Calculated properties

Formula & Symmetry & Case & Method & Remark & Calculated band gap [eV] & expt. \\
\hline
GeHfO8SiSn & Imm2 & - & WC & - & 1.96 & - \\
Al2GeNi9 & P4/mmm & - & LDA & - & 0.00 & - \\
Al4C5HfZr & R3m & ε_biax = -2.4% in the (0001) plane & vdW-DF2 & - & 0.00 & - \\
MoTe4W & P-6m2 & - & HSE06@PBE & - & 1.11 & - \\
BaPbO3 & Pm-3m & on the lattice of BaMoO3 & AM05 & - & 0.00 & - \\
CdZnTe2 & R3m & -3% biaxial strain in the (0001) plane & HSE06@PBE & - & 1.54 & - \\
wurtzite aluminum monophosphide & P6_3mc & - & GGA-PBEsol & - & 1.83 & AlP (F-43m): band gap = 2.45 eV (300 K, indirect absorption edge) \\
Hf5N8Si & R-3m & - & HSE06@PBE & - & 2.24 & - \\
rhombohedral barium metatitanate & - & ε_biax = +2% in the (0001) plane & HSE & - & 3.94 & unstrained BaTiO3 (tetragonal perovskite): band gap = 3.2 eV (approximate value) \\
GeSi3C4 & R3m & - & SCAN & - & 0.00 & - \\
SiSSe & P3m1 & +0.75% shear strain between [1-100] and [0001] & revPBE+D3 & - & 0.66 & - \\
As2GaIn2P & P3m1 & - & HSE06+D3(BJ) & - & 0.27 & - \\
Ca2MnO8Ti2 & C2/m & ε_biax = +1% in the (001) plane & r2SCANh & doubtful: the step to a band edge, which was taken from another method's bands, may not hold here & 3.73 & - \\
calcite-type zinc(II) carbonate & - & ε_biax = +3% in the (10-10) plane & GW (G0W0 from PBE) & - & 5.61 & - \\
MoO12Re3 & P4/mmm & - & GGA-PBE & - & 0.00 & - \\
CK4PbTe & R3m & fixed K4PbCSe cell & HSE06@PBE & - & 1.45 & - \\
Al2CuIr & P4/mmm & ε_biax = -2% in the (100) plane & GGA-PBEsol & - & 0.00 & - \\
Al4SSe3 & P3m1 & fixed Ga4Se3S cell & r²SCAN & - & 1.35 & - \\
MgO3Zn2 & Cmc2_1 & - & HSE06@PBE & - & 3.59 & MgO3Zn2 (alloy, P63mc): band gap = 3.99 eV (film, optical transmission) \\
zinc blende ZnS & F-43m & - & HSE & - & 3.48 & band gap = 3.84 eV (β, zincblende) \\
iron dibromide (FeBr2) & - & 2D sheet, strained +1% along both in-plane axes & r²SCAN & - & 0.00 & - \\
Na6OSe5 & P3 & - & PBE+D3(BJ) & - & 0.00 & - \\
AlAs7Ga6 & R3m & [1-100] axis strained uniaxially by +1.5% & LDA & - & 0.39 & - \\
AsCl2HfK & P-6m2 & - & GW (G0W0 from PBE) & - & 1.72 & - \\
HfS3Se3Zr2 & P3m1 & - & HSE & - & 1.32 & - \\
copper antimony ditelluride (CuSbTe2) & R3m & under an applied pressure of 6 GPa & GGA-PBE & - & 0.00 & - \\
germanium disulphide (GeS2) & I-42d & fixed SiS2 cell & LDA & - & 1.89 & unstrained GeS2 (amorphous): optical gap = 3.07 eV (298 K, Tauc gap) \\
AlB3N4 & Pm & +1% uniaxial strain along [100] & GFN1-xTB (tight binding) & - & 0.90 & - \\
TiSi3O8 & P3 & at 1.5 GPa & HSE & - & 6.07 & - \\
HfO8Ti3 & Immm & [010] axis strained uniaxially by +0.75% & GGA-PBE & - & 1.99 & - \\
PtW3 & P2/m & - & GGA-PBE & - & 0.00 & - \\
Mg2Pb2SeTe3 & Fmm2 & - & PBE0@PBE & - & 1.88 & - \\